Simulation summary

Formula; Space group; System; Method; Remark; Result; expt.
palladium nickel germanide (PdNiGe); #156; +1.6% biaxial strain in the (0001) plane, other dimensions held; DFT (PBE); -; "mean distance to the nearest neighbour 2.452 Å; shortest distance from Pd to its first shell of neighbours 2.474 Å; longest distance from Pd to its first shell of neighbours 3.263 Å"; -
Si3C; #115; +1.2% biaxial strain in the (001) plane; DFT (PBEsol); without LO-TO splitting; highest zone-center phonon 612 cm-1; -
potassium lanthanum ruthenium oxide (KLaRu2O6); #44; -; TPSS; -; magnetic moment 0.4 μB/atom; -
Ge2Sb2Te5; #1; P1 order with 56% unlike pairs; DFT (PBE); -; calculated band gap 0.2 eV; Ge2Sb2Te5 (alloy, P-3m1): optical gap 0.5 eV (optical absorption edge)
tungsten oxide (WO3); #221; on the lattice of ReO3; PET-MAD-S 1.6 (machine-learned potential); without LO-TO splitting; highest zone-center phonon 618 cm-1; -
Cs2TiCl6; Fm-3m; -; DFT (PBE); -; volume 33 Å³/atom; volume 29.64 Å³/atom (diffraction)
CaPbHfTiO6; P-42c; -; MACE-MPA-0 (machine-learned potential); -; formation energy -3.0 eV/atom; -
intermetallic ZrMoMnOs; #119; -; DFT-LDA; -; "density of states within about 0.4 eV of the Fermi level 0.980 states/eV per atom; largest spin moment on one atom 0.819 μB"; -
lanthanum lutetium gallium oxide (LaLuGa2O6); #123; -; DFT (PBEsol); -; volume 11 Å³/atom; -
cobalt nickel silicide (CoNiSi4); #166; -; DFT (PBEsol); -; "lattice constant a 3.768 Å; lattice constant c 37.07 Å; density 5.026 g/cm³; mean distance to the nearest neighbour 2.281 Å; shortest distance from Co to its first shell of neighbours 2.247 Å; longest distance from Co to its first shell of neighbours 2.320 Å"; -
cobalt bismuth sulfide (Co3Bi2S2); #12; -; DFT (PBE); -; "lattice constant a 10.85 Å; lattice constant b 8.011 Å; lattice constant c 7.953 Å; density 8.477 g/cm³; mean distance to the nearest neighbour 2.311 Å; β of the conventional cell 131.7 °"; -
ZrTaGe2; Pmm2; at 10 GPa; DFT (PBEsol); -; density of states within about 0.2 eV of the Fermi level 0.450 states/eV per atom; -
LiBiHfZrO6; #82; -; DFT (PBE); -; volume 13 Å³/atom; -
SnSi2Ge3; #44; +2.4% biaxial strain in the (001) plane; DFT (PBE); -; volume 25 Å³/atom; -
B2NAs; #187; on the lattice of B2NP; vdW-DF-C09; -; calculated band gap 0.0 eV; -
cobalt boride (Co4B3); #15; -; PET-OMat-S (machine-learned potential); -; formation energy -0.3 eV/atom; -